First-principles data

When Ta8Nb3 (C2/m) (at 3 GPa) is calculated with CHGNet 0.3.0 (machine-learned potential), the volume per atom is 18.1 Å3/atom.
We ran r2SCAN meta-GGA on Ag2NiAl4 (R-3m) and found that its volume per atom is 15.8 Å3/atom.
When ZrNiSi3 (Cmmm) is calculated with DFT (PBEsol) (remark: without LO-TO splitting), the highest-frequency Γ mode without LO–TO splitting is 513 cm^-1.
When NbTa2Fe3 (P4/mmm) is calculated with DFT-LDA, the magnetic moment is 0.43 Bohr magnetons per atom.
We ran r2SCAN meta-GGA on Cs₂Sc₂Bi₂S (I4/mmm) and found that its volume per atom is 35.6 Å3/atom.
When Ti₃Rh₂Cu₂Al (Pmm2) (+2.4% biaxial strain in the (001) plane) is calculated with LAK, the electronic density of states near the Fermi level (within about 0.2 eV) is 0.824 states/eV per atom.
We ran HSE06 hybrid DFT on CaH₂ (Fm3̄m) and found that its volume per atom is 13.3 Å3/atom. In experiments on CaH2 (Pnma), the volume is 12.25 Å³/atom (150 K, diffraction).
We ran MACE-MPA-0 (machine-learned potential) on TiPtCo₂Si₄ (Pm) and found that its bulk modulus K is 154 GPa.
We ran DFT (PBEsol) on CsCl-type FeAl (+2% uniaxial strain along [110]) and found that its density ρ is 5.908 g/cm3, its average nearest-neighbour interatomic distance is 2.458 Å, its minimum first-shell distance around Al is 2.458 Å, its longest center-to-vertex distance in the Al coordination polyhedron is 2.488 Å and its mean transverse strain ε_trans is -0.461 %. Measurements on unstrained FeAl (Pm-3m) find a density of 5.56 g/cm³.
When Cs₂CeI₆ (P3̄m1) is calculated with PET-OMat-S (machine-learned potential), the ΔE_f is -1.52 eV per atom.
We ran SevenNet-l3i5 (machine-learned potential) on LaCoAl₄ (Cmcm) and found that its softest optical mode frequency at q = 0 (negative if unstable) is 69.03 cm^-1.
When TiPt2S3Se3 (P3m1) is calculated with r2SCAN+D3(BJ), the volume per atom is 20.5 Å3/atom.
When BaPb₃S₄ (Cmmm) is calculated with AM05, the volume per atom is 27.9 Å3/atom.
When Cu₂SiSe₃ (Cm) is calculated with AM05, the electronic density of states near the Fermi level (within about 0.4 eV) is 0.137 states/eV per atom.
When YFeGe₂ (Cmcm) is calculated with DFT (PBEsol), the volume per atom is 17.4 Å3/atom.
We ran DFT (PBEsol) on a two-dimensional (2D) nanosheet of CuCl₂ (+2.4% uniaxial strain in its plane, at right angles to a shortest lattice vector, other dimensions held) and found that its CBM depth below vacuum is 6.35 eV.
When Nb4CrCuB4 (P4/m) is calculated with PBEsol+SOC, the electronic density of states near the Fermi level (within about 0.2 eV) is 0.245 states/eV per atom.
When Nb₅MnIr₄ (P4/mmm) is calculated with HSE06 hybrid DFT, the electronic density of states near the Fermi level (within about 0.2 eV) is 0.505 states/eV per atom.
We ran SevenNet-l3i5 (machine-learned potential) on NaBe4Bi3 (R-3m) (remark: doubtful: it relaxed to a cell whose proportions differ from the given one's by over 8%) and found that its Hill-averaged shear modulus G_H is 10.85 GPa, its isotropic Young's modulus in the Voigt–Reuss–Hill (VRH) scheme is 29.92 GPa, its elastic stiffness coefficient c11 is 61.24 GPa, its elastic stiffness coefficient c12 is 28.45 GPa, its elastic stiffness coefficient c13 is 31.69 GPa and its elastic stiffness coefficient c33 is 67.39 GPa.
When Hf₂ZrSnSe₈ (C2/m) is calculated with DFT-LDA (remark: doubtful: it includes the strain energy of another functional's geometry), the ΔE_f is -1.02 eV per atom.
When ordered Bi₂Se₁.₅Te₁.₅ (R3̄m) is calculated with HSE06+D3(BJ) (remark: doubtful: it includes the strain energy of another functional's geometry), the ΔE_f is -0.32 eV per atom.
We ran PBEsol+D3 on As₂Se₃ (C2/m) (at 3 GPa) and found that its calculated smallest valence-to-conduction band gap at the same k-point is 0.500 eV. Experiment gives As2Se3 (phase not stated) at ambient pressure a smallest direct gap of 2.2 eV (single crystal, optical absorption and photoconduction).
When Sr₂PbO₄ (Cmce) is calculated with DFT (PBEsol), the volume per atom is 16.0 Å3/atom. When Sr2PbO4 (Pbam) is measured, the volume is 15.47 Å³/atom (diffraction).
We ran r2SCAN+rVV10 on C₁₀H₁₂N₂ (P2₁/c) (at 1.5 GPa) and found that its calculated smallest valence-to-conduction band gap at the same k-point is 4.050 eV.
We ran r2SCAN meta-GGA on W (Fm-3m) and found that its density ρ is 18.78 g/cm3, its average nearest-neighbour interatomic distance is 2.843 Å, its unit-cell parameter a is 4.021 Å and its average of the 12 shortest interatomic distances from the W site is 2.843 Å. When W (bcc, Im-3m) is measured, the density is 19.3 g/cm³ (wire). When W (cubic close packed, Fm-3m) is measured, a = 4.17 Å (film, evaporated on to cold surface).
When Ni3Ag (I4/mmm) is calculated with r2SCAN meta-GGA, the electronic density of states near the Fermi level (within about 0.2 eV) is 1.025 states/eV per atom, the spin polarisation of the electronic states near the Fermi level is -69.20 % and the largest local spin magnetic moment μ_spin is 0.660 μ_B.
When InSbSSe₂ (P3m1) is calculated with PET-OMAD-S+D3(BJ) (machine-learned potential), the ΔE_f is -0.43 eV per atom.
When Li₂CrCl₄ (C2/m) is calculated with HSE06 hybrid DFT, the magnetic moment is 0.00 Bohr magnetons per atom.
We ran DFT (PBEsol) on ordered InP₀.₂₅Sb₀.₇₅ (I4̄2m) (on the lattice of In4AsSb3) and found that its elastic stiffness coefficient c44 is 28.96 GPa, its Poisson's ratio from the Hill-averaged bulk and shear moduli is 0.272, its longitudinal sound speed in the polycrystalline material is 3.644 km s⁻¹, its transverse sound velocity v_t of the polycrystalline aggregate is 2.038 km s⁻¹ and its elastic Debye temperature θ_D is 210.7 K.
When alpha-KrF₂ (I4/mmm) (at 4 GPa) is calculated with DFT-LDA (remark: without LO-TO splitting), the highest-frequency Γ mode without LO–TO splitting is 524 cm^-1.
When cubic perovskite TlNiF₃ (Pm3̄m) is calculated with HSE06 hybrid DFT (remark: not the ground state), the calculated VBM–CBM gap is 4.30 eV.
When In2Se3S2 (Cm) is calculated with DFT-LDA, the electron band mass is 0.20 mₑ.